Calculated properties

With DFT (PBEsol), we obtain for sulvanite copper niobium sulfide [P-43m, cubic] a volumetric mass density of 4.258 g/cm^3, a mean nearest-neighbour (NN) spacing of 2.318 Å, an a of 5.435 Å and a mean Nb-site bond distance (CN = 4) of 2.306 Å. Measurements on it find a = 5.501 Å (powder XRD).

Calculations on BaTiAs2O8 [C2/m, monoclinic] with SCAN yield a median photon energy hν for optical transitions of 8.644 eV.

Calculations on a 2D form of VI3 (vanadium triiodide) with DFT (PBEsol) (remark: doubtful: so small a gap may close between the k-points) yield a theoretical energy band gap of 0.07 eV.

Calculations on lithium niobate-type magnesium titanate (biaxial ε_∥ = +1%, (0001) plane) with DD-RSH-CAM yield a theoretical lowest direct bandgap of 6.824 eV. In the lab, unstrained MgTiO3 (geikielite, R-3) shows a band gap of 3.7 eV.

With SevenNet-0 (machine-learned potential), we obtain for Rh4Ni3 [Cm, monoclinic] a lowest zone-center optical phonon frequency (negative if imaginary) of 96.26 1/cm.

Calculations on In3Al4P4As3 [R3m] with MACE-MPA-0 (machine-learned potential) yield a lowest zone-center optical phonon frequency (negative if imaginary) of 31.18 1/cm.

With DFT (r2SCAN), we obtain for Co6Ag [C2/m, monoclinic] (at the lattice parameters of Co6Cu) a magnetic moment per atom of 1.54 μB per atom.

With DD-r2SCANH, we obtain for SiI3At [Pmn2_1, orthorhombic] a theoretical lowest direct bandgap of 4.424 eV.

Calculations on Nb2Pt3 [I4/mmm, tetragonal] with DFT (r2SCAN) yield a cell volume per atom of 16.0 A^3/atom.

Calculations on Ta2Si (ditantalum silicide) [I4/mcm, tetragonal] (-1.6% uniaxial strain parallel to [100]) with HISS yield a theoretical energy band gap of 0.00 eV. In experiments on unstrained Ta2Si (I4/mcm), the band gap is 0 eV (metallic, no gap).

Calculations on cubic double perovskite Sr2CrTaO6 (AFM stacking of FM (001) layers) with DFT (PBEsol) yield a cell volume per atom of 12.1 A^3/atom.

Calculations on Sr3MoO6 [C2/m, monoclinic] (at a pressure of 5 GPa) with hybrid DFT (HSE06) yield an a of 9.930 Å, a b lattice parameter of 5.795 Å, a cell length c of 5.917 Å, a volumetric mass density of 5.323 g/cm^3, a mean nearest-neighbour (NN) spacing of 2.064 Å and a distance from oxygen to the closest atom in its first coordination shell of 1.901 Å.

Calculations on BaSrHgGe [F-43m, cubic] (at the lattice parameters of BaSrHgSn) with DFT (r2SCAN) yield a G_H of 16.40 GPa, a Young's modulus E in the Hill approximation of 39.53 GPa, an elastic stiffness c11 of 53.44 GPa, an elastic stiffness c12 of 6.83 GPa and an elastic stiffness c44 of 12.92 GPa.

Calculations on Ra2SrAl2As4 [C2/m] with PET-MAD-S 1.6 (machine-learned potential) yield a bulk modulus K of 37 GPa.

Calculations on Ca3Sc3Sn2TaO14 [P321, trigonal] with hybrid DFT (HSE06) yield a cell volume per atom of 14.1 A^3/atom.

Calculations on a 2D form of ordered PbS0.5Se0.5 with DFT (PBEsol) (remark: doubtful) yield an E_vac − E_VBM of 4.32 eV.

With DFT (PBEsol), we obtain for Lu2SnO [P4/nmm] (+4.5% uniaxial strain along [110]) an electronic density of states near the Fermi level (within about 0.2 eV) of 0.165 states/eV per atom, an energy relative to the unstrained structure of 22.71 meV atom⁻¹ and an applied uniaxial stress (σ > 0 for tension) of 7.901 GPa.

Calculations on Ga6AlPSb6 [Imm2, orthorhombic] (biaxial ε_∥ = -3%, (001) plane) with hybrid DFT (HSE06) yield a longest P bond length in the first coordination shell of 2.448 Å and an ε_zz (z normal to the (001) plane) of 2.569 %.

With MACE-MPA-0 (machine-learned potential), we obtain for Pt3ZnSb2 [Cmcm, orthorhombic] a heat of formation of -0.43 eV atom⁻¹.

Calculations on Cd3Hg4SSe6 [Cm, monoclinic] with Stillinger-Weber (force field) (remark: without LO-TO splitting) yield a highest-frequency Γ mode without LO–TO splitting of 343 1/cm.

Calculations on Li2FeO4 [Cmcm, orthorhombic] with PET-OMat-S (machine-learned potential) (remark: not the ground state; without LO-TO splitting) yield a highest-frequency Γ mode without LO–TO splitting of 845 1/cm.

Calculations on TiPt3Al5 [Imm2, orthorhombic] (+1% uniaxial strain parallel to [100]) with DFT (r2SCAN) yield an electronic density of states near the Fermi level (within about 0.2 eV) of 0.542 states/eV per atom, an energy relative to the unstrained structure of 0.748 meV atom⁻¹ and an applied uniaxial stress (σ > 0 for tension) of 1.506 GPa.

With hybrid DFT (HSE06), we obtain for CsPrS2 [R-3m] an electronic density of states near the Fermi level (within about 0.2 eV) of 0.656 states/eV per atom, a spin polarisation near the Fermi level of 100 % and a largest local magnetic moment (spin contribution) of 2.031 μB.

Calculations on NbPdNO [P4/nmm, tetragonal] with LDA (VWN) yield a theoretical energy band gap of 0.00 eV.

Calculations on Sn3Ge3Se5Te [P4mm] with DFT (r2SCAN) yield an a of 4.177 Å, a cell length c of 18.02 Å, a volumetric mass density of 5.792 g/cm^3 and a mean nearest-neighbour (NN) spacing of 2.716 Å.

With GAM, we obtain for Pd2CuSn4 [R-3m, rhombohedral] (biaxial ε_∥ = +2%, (11-20) plane) a theoretical energy band gap of 0.00 eV.

Calculations on Mg4In3Ga [P4/mmm] with PBEsol+D3(BJ) yield an electronic density of states near the Fermi level (within about 0.2 eV) of 0.345 states/eV per atom.

Calculations on C8H6O4S2W [P-1, triclinic] with r2SCAN0 yield a theoretical energy band gap of 3.46 eV.

With r2SCAN+D3(BJ), we obtain for C20H20AsF6O4S12 [P-1, triclinic] (at a pressure of 2 GPa) a cell volume per atom of 10.6 A^3/atom. As measured, C20H20AsF6O4S12 (P-1) at ambient pressure has a volume of 12.47 Å³/atom (293 K, diffraction).

Calculations on BaAg2SiS3Se [Cm, monoclinic] with MACE-MPA-0 (machine-learned potential) yield a cell volume per atom of 24.3 A^3/atom.

With DFT (r2SCAN), we obtain for Cs2Zn2SbP [Pmma] a volumetric mass density of 4.685 g/cm^3 and a mean nearest-neighbour (NN) spacing of 2.895 Å.

With optPBE-vdW, we obtain for La4Rh4AlIn [C2/m] a cell volume per atom of 23.3 A^3/atom.